DFT results

We ran DFT-r2SCAN on CsPbCO3F (space group P-6m2) (+0.5% biaxial strain in the (0001) plane) (remark: without LO-TO splitting) and found that its ω_max(Γ) is 1422 cm^-1. Experimentally, unstrained CsPbCO3F (P-6m2) has a highest zone-centre phonon of 1407 cm⁻¹ (vibrational spectroscopy). We ran DFT-PBEsol on tetragonal ZnLi₂SiSe₄ (space group No. 82) (cell parameters taken from Li₂CdSiSe₄) (remark: without LO-TO splitting) and found that its ω_max(Γ) is 394 cm^-1. We ran SevenNet-0 (machine-learned potential) on cubic YLaPdCu intermetallic (space group No. 216) (remark: without LO-TO splitting) and found that its ω_max(Γ) is 117 cm^-1. When KTaO2 (space group P63/mmc) is calculated with DFT-PBEsol (remark: without LO-TO splitting), the ω_max(Γ) is 638 cm^-1. When tetragonal HfNi₃Zn₄ intermetallic (space group No. 139) is calculated with MACE-MPA-0 (machine-learned potential) (remark: without LO-TO splitting), the ω_max(Γ) is 250 cm^-1. We ran DFT-PBEsol on tetragonal Co₅Al₄Pb intermetallic (space group No. 123) (remark: without LO-TO splitting) and found that its ω_max(Γ) is 411 cm^-1. When trigonal ZnCdSSe (space group No. 156) (under biaxial strain of -0.8% in the (0001) plane) is calculated with PET-MAD-S 1.6 (machine-learned potential) (remark: without LO-TO splitting), the ω_max(Γ) is 335 cm^-1. We ran DFT-r2SCAN on WO2 (space group Fm-3m) (remark: without LO-TO splitting) and found that its ω_max(Γ) is 553 cm^-1. We ran DFT-r2SCAN on tetragonal copper indium gallium selenide Cu₂InGaSe₄ (space group No. 121) (remark: without LO-TO splitting) and found that its ω_max(Γ) is 251 cm^-1. When monoclinic silver gold chloride AgAuCl₄ (space group No. 15) is calculated with PET-OMAD-S+D3(BJ) (machine-learned potential) (remark: without LO-TO splitting), the ω_max(Γ) is 351 cm^-1. When tetragonal AuIn₂ intermetallic (space group No. 140) is calculated with DFT-r2SCAN (remark: without LO-TO splitting), the ω_max(Γ) is 145 cm^-1. When cubic beryllium zinc selenide Be₃ZnSe₄ (space group No. 215) is calculated with PET-OMat-S (machine-learned potential) (remark: without LO-TO splitting), the ω_max(Γ) is 544 cm^-1. When rutile SnO₂ (space group No. 136) (uniaxial strain ε = -0.8% along [110]) is calculated with PET-OMat-S (machine-learned potential) (remark: without LO-TO splitting), the ω_max(Γ) is 712 cm^-1. Measurements on unstrained SnO2 (P42/mnm) find a highest zone-centre phonon of 781 cm⁻¹ (Raman). When rock-salt ScN (space group Fm-3m) (+4.5% uniaxial strain along [111], other dimensions held) is calculated with DFT-HSE06 (remark: without LO-TO splitting), the ω_max(Γ) is 264 cm^-1. Experimentally, ScN (Fm-3m) has a highest zone-centre phonon of 340.7 cm⁻¹ (film, spectroscopic ellipsometry). When HfNiBi (space group F-43m) (+3% biaxial strain in the (110) plane) is calculated with DFT-HSE06 (remark: without LO-TO splitting), the ω_max(Γ) is 189 cm^-1. We ran rVV10 on trigonal Mo₂NbSe₂Te₄ (space group No. 156) (under biaxial strain of -1.5% in the (0001) plane) (remark: without LO-TO splitting) and found that its ω_max(Γ) is 280 cm^-1. When trigonal IrSF (space group No. 156) (4 GPa) is calculated with r2SCAN+D3(BJ) (remark: without LO-TO splitting), the ω_max(Γ) is 483 cm^-1. When cubic ScRhZn₄ intermetallic (space group No. 216) is calculated with BLYP (remark: without LO-TO splitting), the ω_max(Γ) is 328 cm^-1. We ran DFT-PBEsol on MgCdPb2P4 (space group I-4) (remark: without LO-TO splitting) and found that its ω_max(Γ) is 353 cm^-1. When monoclinic barium cadmium tin selenide BaCdSn₂Se₄ (space group No. 12) is calculated with DFT-r2SCAN (remark: without LO-TO splitting), the ω_max(Γ) is 183 cm^-1. When orthorhombic Ca₃SeC₃ (space group No. 65) is calculated with DFT-PBEsol (remark: without LO-TO splitting), the ω_max(Γ) is 1677 cm^-1. When orthorhombic V₅Pd intermetallic (space group No. 65) is calculated with HSE03 (remark: without LO-TO splitting), the ω_max(Γ) is 300 cm^-1. We ran rVV10 on trigonal PtSn₂S₃Se₃ (space group No. 156) (uniaxial strain ε = +2.4% along [0001]) (remark: without LO-TO splitting) and found that its ω_max(Γ) is 304 cm^-1. When rhombohedral Sb₂ScAlO₆ (space group No. 160) (under +0.75% shear between [11̄00] and [0001]) is calculated with DFT-PBEsol (remark: without LO-TO splitting), the ω_max(Γ) is 745 cm^-1.